DFT results

Crystal & Space group & System & Method & Remark & Result & experiment \\
\hline
La2FeAlO6 & C2/m & Cd substituting for Fe, 1 in 4 & HSE06 & not the ground state & calculated largest energy gap near the Fermi level 1.750 eV; calculated energy separation between the highest filled and lowest empty states 1.750 eV; largest single-site spin moment (m$_{max}$) 4.146 Bohr magnetons & - \\
Ag3AsO4 & R3c & - & r²SCAN+rVV10 & - & calculated largest energy gap near the Fermi level 0.331 eV; calculated energy separation between the highest filled and lowest empty states 0.331 eV & Ag3AsO4 (P-43n): band gap 1.6 eV (powder) \\
In$_{3}$Ga$_{3}$As$_{2}$Sb$_{4}$ & P3m1, #156 & neutral As$_{\mathrm{Ga}}$ (site 1 of 3), supercell of 36 atoms & PBEsol & doubtful & cell spin magnetic moment 0.327 Bohr magnetons; largest single-site spin moment (m$_{max}$) 0.033 Bohr magnetons & - \\
Ba2Sr2Pd2Au & R3m & - & PBEsol & - & E$_{form}$ -0.4 eV per atom & - \\
β-MgMoO$_{4}$ & - & Au$_{\mathrm{Mo}}$ (site 1 of 2), 1 out of 4 & HSE06 & - & lattice parameter a 10.87 angstrom; b 8.615 angstrom; unit cell dimension c 7.011 angstrom; mean distance between the dopant and its 4 nearest neighbours 1.912 angstrom; ΔV$_{atom}$/V$_{atom}$ -2.001 % & - \\
MgAgZn$_{2}$ & I-4m2, #119 & neutral Zn$_{\mathrm{Ag}}$, supercell of 32 atoms & r2SCAN & - & D(E) averaged from about 0.4 eV below to about 0.4 eV above E$_{F}$ 0.254 states/eV per atom & - \\
MgCd$_{2}$O$_{3}$(010) slab & Cc, #9 & 15.6 Å thick film & r²SCAN+rVV10 & - & surface energy σ 1.3 J m⁻² & - \\
GaAl2P3 & P31m & Sn substituting for Ga, 1 in 6 & r2SCAN & - & calculated largest energy gap near the Fermi level 1.677 eV; calculated energy separation between the highest filled and lowest empty states 0.000 eV & - \\
W$_{5}$Mo & C2/m, #12 & - & PET-OMAD-S (machine-learned potential) & - & E$_{form}$ 0.0 eV per atom & - \\
Z phase (TaCrN) & - & (100) facet, 4.5 Å thick film & TM & doubtful & calculated band-gap energy 0.0 eV & - \\
In$_{2}$S$_{3}$(010) slab & Fddd, #70 & 8.0 Å thick film & PBEsol & - & calculated band-gap energy 0.9 eV & bulk In2S3 (I41/amd): band gap 2.12 eV (powder, optical characterisation) \\
Mn$_{3}$Ga(10-10) slab & P6$_{3}$/mmc, #194 & 13.2 Å thick film & HSE06 & not the ground state; doubtful: it includes the strain energy of another functional's geometry & surface energy σ 0.6 J m⁻² & - \\
Nb$_{3}$WC$_{4}$ & R-3m, #166 & - & r2SCAN & - & average volume per atom 11 Å³/atom & - \\
fct CoPt & - & Mo$_{\mathrm{Pt}}$, 1 out of 16 & PET-OMat-S (machine-learned potential) & - & ΔE$_{sub}$ 0.3 eV & - \\
CoPtCu$_{2}$ & I4/mmm, #139 & - & PET-OMat-S (machine-learned potential) & - & B$_{0}$ 168 GPa & - \\
BaNiO2 & Cmcm & - & rigid-ion Morse (force field) & doubtful: it relaxed to a cell whose proportions differ from the given one's by over 8% & average volume per atom 17 Å³/atom & volume 15.66 Å³/atom (diffraction) \\
FeSeS(010) slab & P2$_{1}$/c, #14 & 8.3 Å thick film & r2SCAN & - & surface energy σ 1.2 J m⁻² & - \\
Y3C & - & (11-20) film, about 7 Å thick, with La for the outermost Y & PBEsol & - & nearest-neighbor distance averaged over all atoms 2.556 angstrom; vertical distance between the top and bottom atoms 5.763 angstrom; nearest-neighbour distance from a substitution site to the rest of the slab 2.323 angstrom & - \\
EuFCl(100) slab & P4/nmm, #129 & 8.0 Å thick film & PBEsol & - & magnetic moment 2.3 μ_B/atom & - \\
Sc$_{4}$Au$_{3}$Ge(10-10) slab & R-3m, #166 & 5.5 Å thick film & HSE06 & - & workfunction 3.5 eV & - \\
Cd$_{2}$OSe(110) slab & I-42d, #122 & 7.9 Å thick film & HSE06 & - & IP 6.1 eV & - \\
La$_{8}$As$_{5}$P & I-4, #82 & - & HSEsol+SOC & - & D(E) averaged from about 0.4 eV below to about 0.4 eV above E$_{F}$ 0.720 states/eV per atom & - \\
Nb$_{2}$S(100) slab & C2/m, #12 & 13.6 Å thick film & PBEsol & - & calculated band-gap energy 0.0 eV & - \\
CdZn2STe2 & Imm2 & (100) surface, 12.6 Å film & PBEsol & - & CBM depth below vacuum 3.9 eV & - \\